Calculated properties

RhGa3 (No. 136) | LDA | lattice constant a: 6.402 Å | lattice constant c: 6.490 Å [experiment: a = 6.481, c = 6.527 Å (powder XRD)]
cubic Laves phase LuIr2 | HSE06+D3 | lattice constant a: 7.369 Å [experiment: a = 7.453 Å (diffraction)]
FeSi-type RuGe | PBE | lattice constant a: 4.892 Å [experiment: a = 4.846 Å (FeSi type, x-ray diffraction)]
TbPO4 (I41/amd) | RPBE | lattice constant a: 7.097 Å | lattice constant c: 6.113 Å [experiment: a = 6.94, c = 6.068 Å (tetragonal)]